Experimentally, GdCo5 (P6/mmm) has a density of 8.8 g/cm³ (CaCu5 type) and a = 4.974, c = 3.974 Å (CaCu5 type, polycrystal, X-ray diffraction). At the DFT-PBEsol level, CaCu5-type GdCo$_{5}$ (remark: not the ground state) shows a volumetric mass density of 9.483 g cm⁻³, an average nearest-neighbor distance of 2.466 angstrom, a lattice parameter a of 4.838 angstrom, a c of 3.904 angstrom and an average distance from the Gd site to its 18 nearest neighbors of 3.003 angstrom.
According to DFT-HSE06, tetragonal Ca$_{2}$SnGeO$_{6}$ [I4/m, #87] has a volumetric mass density of 5.353 g cm⁻³, an average nearest-neighbor distance of 2.012 angstrom, a lattice parameter a of 5.387 angstrom, a c of 7.856 angstrom and an average distance from the Sn site to its 6 nearest neighbors of 2.036 angstrom.
At the DFT-r2SCAN level, monoclinic ordered Ba$_{0.5}$Sr$_{0.5}$Pb$_{2}$ [P2/m, #10] shows a volumetric mass density of 7.971 g cm⁻³, an average nearest-neighbor distance of 3.197 angstrom, a lattice parameter a of 5.390 angstrom, a unit-cell edge length b of 4.866 angstrom, a c of 8.369 angstrom and an angle β between the conventional lattice vectors a and c of 90.53 °.
According to DFT-r2SCAN, orthorhombic Cd$_{2}$SnSiAs$_{4}$ [Aem2, #39] has a volumetric mass density of 5.314 g cm⁻³, an average nearest-neighbor distance of 2.450 angstrom, a lattice parameter a of 8.516 angstrom, a unit-cell edge length b of 8.498 angstrom and a c of 11.59 angstrom.
According to DFT-r2SCAN, cubic calcium titanium tin oxide (Ca$_{2}$TiSnO$_{6}$) [Fm-3m, #225] has a volumetric mass density of 4.644 g cm⁻³, an average nearest-neighbor distance of 2.109 angstrom, a lattice parameter a of 7.884 angstrom and an average distance from the Ca site to its 12 nearest neighbors of 2.788 angstrom.
At the DFT-r2SCAN level, tetragonal calcium lead telluride (CaPbTe$_{2}$) [P4/mmm, #123] shows a volumetric mass density of 6.152 g cm⁻³, an average nearest-neighbor distance of 3.235 angstrom, a lattice parameter a of 4.576 angstrom, a c of 6.479 angstrom and an average distance from the Pb site to its 6 nearest neighbors of 3.237 angstrom.
Measurements on unstrained TiNi2Al (DO3, Fm-3m) find a density of 6.38 g/cm³. At the DFT-r2SCAN level, cubic TiNi$_{2}$Al intermetallic [Fm-3m, #225] (-1.6% biaxial strain in the (001) plane) shows a volumetric mass density of 6.455 g cm⁻³, an average nearest-neighbor distance of 2.524 angstrom, a smallest first-neighbour distance of aluminum of 2.524 angstrom, a maximum first-shell bond length around aluminum of 2.524 angstrom and a perpendicular strain ε$_{⊥}$ along the (001) normal of 2.189 %.
According to DFT-r2SCAN, rhombohedral barium strontium rhodium silicide (BaSrRhSi) [R3m, #160] has a volumetric mass density of 4.388 g cm⁻³, an average nearest-neighbor distance of 2.846 angstrom, a lattice parameter a of 4.226 angstrom, a c of 26.12 angstrom and an average distance from the Si site to its 3 nearest neighbors of 2.441 angstrom.
At the DFT-HSE06 level, rhombohedral Ga$_{2}$O$_{6}$BrCl [R3m, #160] shows a volumetric mass density of 3.168 g cm⁻³, an average nearest-neighbor distance of 1.757 angstrom, a lattice parameter a of 5.847 angstrom and an average distance from the Ga site to its 9 nearest neighbors of 3.035 angstrom.
At the DFT-HSE06 level, monoclinic beryllium cadmium zinc sulfide (BeCd$_{3}$Zn$_{6}$S$_{10}$) [Pm, #6] shows a volumetric mass density of 4.213 g cm⁻³, an average nearest-neighbor distance of 2.332 angstrom, a lattice parameter a of 6.756 angstrom, a unit-cell edge length b of 3.871 angstrom, a c of 16.11 angstrom and an angle β between the conventional lattice vectors a and c of 97.84 °.
At the DFT-r2SCAN level, CaCu2VS4 [I-42m] (at 3 GPa) shows a volumetric mass density of 3.675 g cm⁻³, an average nearest-neighbor distance of 2.290 angstrom and an average distance from the V site to its 4 nearest neighbors of 2.207 angstrom.
According to DFT-PBEsol, cubic ZrRuMnAl intermetallic [F-43m, #216] (-0.8% uniaxial strain along [001]) has a volumetric mass density of 7.735 g cm⁻³, an average nearest-neighbor distance of 2.674 angstrom, a smallest first-neighbour distance of aluminum of 2.674 angstrom, a maximum first-shell bond length around aluminum of 2.674 angstrom and a mean strain normal to the load axis of 0.275 %.
At the DFT-r2SCAN level, BeHgSi2N4 [C222] shows a volumetric mass density of 4.368 g cm⁻³, an average nearest-neighbor distance of 1.703 angstrom, a lattice parameter a of 4.815 angstrom, a unit-cell edge length b of 10.32 angstrom, a c of 4.924 angstrom and an average distance from the Si site to its 2 nearest neighbors of 1.603 angstrom.
According to DFT-r2SCAN, trigonal TaMo$_{2}$Si$_{2}$C$_{5}$ [P3m1, #156] has a volumetric mass density of 6.716 g cm⁻³, an average nearest-neighbor distance of 1.951 angstrom, a lattice parameter a of 3.160 angstrom, a c of 13.98 angstrom and an average distance from the Ta site to its 4 nearest neighbors of 2.062 angstrom.
According to r2SCAN+rVV10, monoclinic lead arsenide (PbAs) [C2/m, #12] has a volumetric mass density of 7.815 g cm⁻³, an average nearest-neighbor distance of 2.622 angstrom, a lattice parameter a of 16.55 angstrom, a unit-cell edge length b of 4.303 angstrom, a c of 10.23 angstrom and an angle β between the conventional lattice vectors a and c of 98.97 °.
At the DFT-r2SCAN level, LiCuHgSnTe4 [I-4] shows a volumetric mass density of 5.917 g cm⁻³, an average nearest-neighbor distance of 2.657 angstrom, a lattice parameter a of 6.384 angstrom, a c of 12.40 angstrom and an average distance from the Li site to its 4 nearest neighbors of 2.734 angstrom.
According to DFT-r2SCAN, monoclinic chromium tantalum vanadium boride (CrTa$_{4}$VB$_{6}$) [P2/m, #10] has a volumetric mass density of 11.08 g cm⁻³, an average nearest-neighbor distance of 2.206 angstrom, a lattice parameter a of 5.493 angstrom, a unit-cell edge length b of 3.170 angstrom, a c of 7.672 angstrom and an angle β between the conventional lattice vectors a and c of 90.01 °.
At the DFT-r2SCAN level, rhombohedral calcium magnesium rhodium oxide (Ca$_{2}$MgRhO$_{6}$) [R-3, #148] shows a volumetric mass density of 4.401 g cm⁻³, an average nearest-neighbor distance of 2.011 angstrom, a lattice parameter a of 5.504 angstrom, a c of 13.09 angstrom and an average distance from the Ca site to its 12 nearest neighbors of 2.743 angstrom.
Experiment gives SnSe2 (P-3m1) a density of 6.01 g/cm³ (trigonal) and a = 3.808, c = 6.129 Å (powder X-ray diffraction). According to r2SCAN+D3(BJ), 1T-SnSe$_{2}$ [P-3m1, #164] has a volumetric mass density of 5.828 g cm⁻³, an average nearest-neighbor distance of 2.712 angstrom, a lattice parameter a of 3.825 angstrom, a c of 6.220 angstrom and an average distance from the Se site to its 3 nearest neighbors of 2.712 angstrom.
In experiments on NbS2 (P-3m1), a = 3.42, c = 5.938 Å (film, 293 K, synchrotron powder XRD). In experiments on NbS2 (rhombohedral, R3m), the density is 4.4 g/cm³ (298 K). According to r2SCAN+D3(BJ), 1T-NbS$_{2}$ has a volumetric mass density of 4.508 g cm⁻³, an average nearest-neighbor distance of 2.473 angstrom, a lattice parameter a of 3.370 angstrom, a c of 5.881 angstrom and a minimum pair distance r$_{min}$ around Nb sites of 2.473 angstrom.
At the DFT-PBEsol level, orthorhombic hafnium iron germanide (Hf$_{2}$FeGe) [Cmcm, #63] shows a volumetric mass density of 12.31 g cm⁻³, an average nearest-neighbor distance of 2.610 angstrom, a lattice parameter a of 3.327 angstrom, a unit-cell edge length b of 19.08 angstrom, a c of 4.127 angstrom and an average distance from the Ge site to its 2 nearest neighbors of 2.512 angstrom.
According to DFT-r2SCAN, Ag2P2Se7 [C2/m] has a volumetric mass density of 4.739 g cm⁻³, an average nearest-neighbor distance of 2.293 angstrom, a lattice parameter a of 9.704 angstrom, a unit-cell edge length b of 10.57 angstrom, a c of 6.188 angstrom and an angle β between the conventional lattice vectors a and c of 113.5 °.
At the DFT-PBEsol level, CeIrAl4Ga2 [P4/mmm] shows a volumetric mass density of 6.673 g cm⁻³, an average nearest-neighbor distance of 2.558 angstrom, a lattice parameter a of 4.201 angstrom, a c of 8.174 angstrom and a mean radius of the first coordination shell around the gallium site of 2.358 angstrom.
At the DFT-r2SCAN level, Zr6InBi [Pm-3] shows a volumetric mass density of 7.923 g cm⁻³, an average nearest-neighbor distance of 2.888 angstrom, a lattice parameter a of 5.673 angstrom and an average distance from the Zr site to its 14 nearest neighbors of 3.297 angstrom.